First-principles data

Within SG4, the (11-20) surface plane of diyttrium carbide electride (film thickness 7.1 Å) is found to have a workfunction of 2.7 eV. Experiment gives Y2C (R-3m) a work function of 2.9 eV (polycrystal, photoelectron spectroscopy).
The (11-20) surface plane of Mo2CSi (P-6m2, no. 187) (film thickness 7.4 Å) was studied in r²SCAN+SOC, where its workfunction equals 4.2 eV.